HSE06@PBE gives AlB3P4 (Imm2) a calculated minimum direct band gap of 1.531 eV.

r²SCAN gives trigonal Ge3S4Se2 (P-3m1, no. 164) (remark: doubtful: the gap is so narrow that the bands may be crossed or inverted) a calculated minimum direct band gap of 0.675 eV.

GGA-PBE gives trigonal Al3PAs2 (P3m1, no. 156) (+2.4% (0001) biaxial strain, out-of-plane dimension fixed) a calculated minimum direct band gap of 1.799 eV.

HSE gives trigonal SnAl2MgO6 (P-3m1, no. 164) (under biaxial strain of -2% in the (0001) plane) a calculated minimum direct band gap of 1.490 eV.

PBE0@PBE predicts that orthorhombic Zn2MgO3 (Cmc21, no. 36) (uniaxial [010] strain of -3%) has a calculated minimum direct band gap of 4.039 eV. In experiments on Zn2MgO3 (alloy, P63mc), the band gap is 3.99 eV (film, optical transmission).

PBE+D3(BJ) gives trigonal Ga3PAs2 (P3m1, no. 156) (under biaxial strain of +1.5% in the (0001) plane) a calculated minimum direct band gap of 0.360 eV.

HSE06@PBE predicts that rhombohedral RbCs3ClI3 (R-3m, no. 166) (under biaxial strain of +1% in the (10-10) plane) has a calculated minimum direct band gap of 4.681 eV.

HSE06@PBE predicts that phenacite-type Ge3N4 (uniaxial [0001] strain of +1.6%) has a calculated minimum direct band gap of 3.192 eV.

GW (G₀W₀@PBE) gives trigonal AgCuB2H8 (P3m1, no. 156) a calculated minimum direct band gap of 3.768 eV.

DFT-LDA gives monoclinic ordered Sn0.4Si0.6 (C2/m, no. 12) (under +3.6% shear between [001] and [010]) (remark: doubtful: the gap is so narrow that the bands may be crossed or inverted) a calculated minimum direct band gap of 0.179 eV.

HSE gives a sheet of BN a calculated minimum direct band gap of 6.124 eV.

DFT-LDA predicts that rhombohedral ordered InSe0.5S0.5 (R3m, no. 160) (under +1.12% shear between [1-100] and [0001]) has a calculated minimum direct band gap of 0.312 eV.

rev-vdW-DF2 predicts that trigonal Ge2As2Te5 (P-3m1, no. 164) (uniaxial [11-20] strain of +0.5%) has a calculated minimum direct band gap of 0.355 eV.

GGA-PBEsol gives rhombohedral AlYO3 (R-3c, no. 167) a calculated minimum direct band gap of 5.088 eV.

r²SCAN predicts that trigonal ordered Mg0.5Cd0.5S (P3m1, no. 156) has a calculated minimum direct band gap of 2.483 eV.

HSE gives tetragonal PbCu2GeS4 (I-4, no. 82) (under biaxial strain of -2.4% in the (001) plane) a calculated minimum direct band gap of 2.089 eV. In experiments on unstrained PbCu2GeS4 (P31), the smallest direct gap is 1.78 eV (powder, diffuse reflectance).